[HISS] In7PAs6 [R3m], -1% uniaxial strain along [11-20]: theoretical band gap = 0.90 eV
[HSE06 hybrid DFT] monoclinic TaPd2 [C2/m]: theoretical band gap = 0.00 eV
[optB88-vdW] Sr3N2 [P-3m1]: DOS near E_F (about ±0.2 eV) = 0.618 states/eV per atom
[DFT (PBEsol)] monoclinic Sr2GaBiO6 [C2/m], on the lattice of Sr2AuBiO6 (remark: doubtful): static relative permittivity = 18.9
[r2SCAN meta-GGA] orthorhombic BeZnS2 [Pmc21]: mean phonon thermal conductivity κ_ph at a temperature of 300 K = 22.26 W/m·K, orientation-averaged phonon thermal conductivity at 300 K for isotopically pure material = 23.61 W/m·K
[DFT (PBEsol)] tetragonal Sr3CaBr8 [I4/mmm], +3% uniaxial strain along [001]: average volume per atom = 32.2 Å3/atom
[r2SCAN+rVV10+SOC] Cu2TlAlSeS3 [P1]: average volume per atom = 20.7 Å3/atom
[optB88-vdW] CaRuGa2 [P4/mmm]: formation enthalpy = -0.38 eV atom⁻¹
[PBEsol on HSE06 bands+SOC] tetragonal CsLiCdSe2 [I-4m2]: electron mobility (directional average, 300 K) = 125.0 cm²/Vs, 300 K electron mobility parallel to the basal plane = 130.2 cm²/Vs, μ_n (∥ c, T = 300 K) = 114.7 cm²/Vs
[DFT (PBEsol)] orthorhombic Mn6GaSn2Si3 [Cmmm], at 8 GPa: lowest q = 0 optical phonon frequency ν_opt (minus sign if imaginary) = 55.71 cm-1
[r2SCAN meta-GGA] Pd7Pb [I4/mmm]: formation enthalpy = -0.15 eV atom⁻¹
[r2SCAN+D3(BJ)] 1T-VSe2 [P-3m1], -1% uniaxial strain along [0001]: average volume per atom = 20.2 Å3/atom
[rev-vdW-DF2] monoclinic Ba2SrMg2As4 [C2/m]: formation enthalpy = -1.02 eV atom⁻¹
[DFT (PBEsol)] monoclinic Zr5Nb [C2/m]: average volume per atom = 21.2 Å3/atom
[vdW-DF] trigonal BaLaPd2Sb2 [P-3m1]: average volume per atom = 29.6 Å3/atom
[DFT (PBEsol)] hcp Pd [P63/mmc]: average volume per atom = 14.7 Å3/atom; vs experimental value: Pd (Fm-3m): volume 14.71 Å³/atom (diffraction)